Calculated properties

Within HSE06, TiGeSi2O8 in Immm (+0.8% equibiaxial strain in (001)) is found to have a calculated band gap of 3.5 eV.
Within PBEsol, 4H-zinc monosulfide in P6_3mc (uniaxial strain ε = +0.8% along [0001]) is found to have a strain-induced change in total energy of 0.423 meV atom⁻¹ and a uniaxial stress σ (positive in tension) of 0.972 GPa.
Ca3Cd2Cu2As4 in P-3m1 was studied in DSH, where its calculated direct gap E_g,dir equals 0.974 eV.
Within r2SCAN, rocksalt yttrium(III) nitride in Fm-3m (+1% equibiaxial strain in (001)) is found to have a strain-induced change in total energy of 3.331 meV atom⁻¹ and a mean in-plane normal stress in the tension-positive convention of 3.543 GPa.
YCr2SiP in I4mm was studied in MACE-MPA-0 (machine-learned potential) (remark: not the ground state), where its frequency of the lowest Γ-point optical mode (negative values denote imaginary frequencies) equals 55.12 cm⁻¹.
Within N12, ZrRuTe in F-43m (uniaxial strain ε = +2.4% along [111]) is found to have an atomic volume of 20 Å^3/atom.
CuAu2AsSe4 in I-42m was studied in r2SCAN, where its average DOS within approximately ±0.2 eV of the Fermi level equals 0.451 states/eV per atom.
HfPbGe2O8 in C2/m was studied in PBEsol, where its frequency of the lowest Γ-point optical mode (negative values denote imaginary frequencies) equals 67.10 cm⁻¹.
Within HSE06, Pb4STe3 in C2/m is found to have a calculated direct gap E_g,dir of 1.122 eV.
Within r2SCAN, Cd2Be3S2Te3 in R3m is found to have a calculated band gap of 0.6 eV.
MoPt2-type WPt2 (uniaxial [100] strain of -2.25%, laterally clamped) was studied in r2SCAN, where its calculated band gap equals 0.0 eV.
SnZr2S3Se3 in P3m1 was studied in GLLB-SC, where its CBM effective mass equals 0.50 m₀.
Within HSE06, ScAl3N4 in P3m1 (-3% biaxial strain in (0001), no Poisson relaxation) is found to have a calculated direct gap E_g,dir of 4.152 eV.
Within r2SCAN, ScNi2In in Immm (remark: doubtful: the average over energy may be far from the value at the Fermi level itself, and can even change the other way) is found to have an average DOS within approximately ±0.4 eV of the Fermi level of 0.647 states/eV per atom.
Within PET-OMat-S (machine-learned potential), Ca6HfSe2S6 in Fm-3m is found to have an atomic volume of 25 Å^3/atom.
La5YAu4Cd2 in I4mm was studied in MACE-MPA-0 (machine-learned potential), where its atomic volume equals 28 Å^3/atom.
MgCN2 (magnesium carbodiimide) in R-3m (uniaxial strain ε = +3% along [0001]) was studied in DD-r2SCANH, where its calculated band gap equals 6.2 eV.
Within PET-MAD-S 1.6 (machine-learned potential), Mg3HgS3Se in Cm is found to have a K_0 of 54 GPa.
Within HISS, Na2CsNbO4 in I-42m (-3% equibiaxial strain in (001)) is found to have a calculated direct gap E_g,dir of 6.245 eV, a strain-induced change in total energy of 9.359 meV atom⁻¹ and a mean in-plane normal stress in the tension-positive convention of -2.783 GPa.
Within HSE06, Nb4V2CN in P-3m1 is found to have an atomic volume of 14 Å^3/atom.
Within PBEsol, Mg2CdZn3S6 in P3m1 (remark: without LO-TO splitting) is found to have a highest Γ-point phonon frequency of 404 cm⁻¹.
Within PET-OMat-S (machine-learned potential), Rh2CuTi3 in Cmmm is found to have a frequency of the lowest Γ-point optical mode (negative values denote imaginary frequencies) of -82.07 cm⁻¹.
La3Fe2RuCo6 in C2/m was studied in PBEsol (remark: doubtful: it relaxed to a cell whose proportions differ from the given one's by over 8%), where its atomic volume equals 17 Å^3/atom.
InAlP2 in Pmmn was studied in r2SCAN, where its formation enthalpy equals -0.2 eV atom⁻¹.
Ba3Br5Cl in Amm2 was studied in r2SCAN+D3(BJ)-ATM, where its formation enthalpy equals -2.8 eV atom⁻¹.
ZrTi3Pd2 in Amm2 was studied in PET-OMat-S (machine-learned potential), where its K_0 equals 127 GPa.
TlInCd2F4Cl2 in I4mm (under 2 GPa) was studied in r2SCAN+SOC, where its atomic volume equals 20 Å^3/atom.
SrRhCl6 in R-3m was studied in r2SCAN (remark: doubtful: it relaxed to a cell whose proportions differ from the given one's by over 8%), where its elastic tensor component C44 equals 15.60 GPa and its largest atomic spin magnetic moment equals 0.529 Bohr magnetons.
Within r2SCAN, wurtzite indium monoantimonide is found to have an atomic volume of 35 Å^3/atom. Experiment gives InSb (F-43m) a volume of 33.85 Å³/atom (diffraction).
NbWSbP in Imm2 was studied in PBEsol, where its Voigt-Reuss-Hill Poisson ratio ν_VRH equals 0.315, its v_L (polycrystal) equals 5.270 km/s, its transverse wave speed c_T in a polycrystalline solid equals 2.740 km/s and its Debye characteristic temperature from elastic data equals 351.6 K.
TiNiGa in P-62m (+1% equibiaxial strain in (10-10)) was studied in PBEsol (remark: without LO-TO splitting), where its highest Γ-point phonon frequency equals 269 cm⁻¹.
NaAgHgGeSSe3 in P1 (-2% equibiaxial strain in (010)) was studied in r2SCAN (remark: without LO-TO splitting), where its highest Γ-point phonon frequency equals 368 cm⁻¹.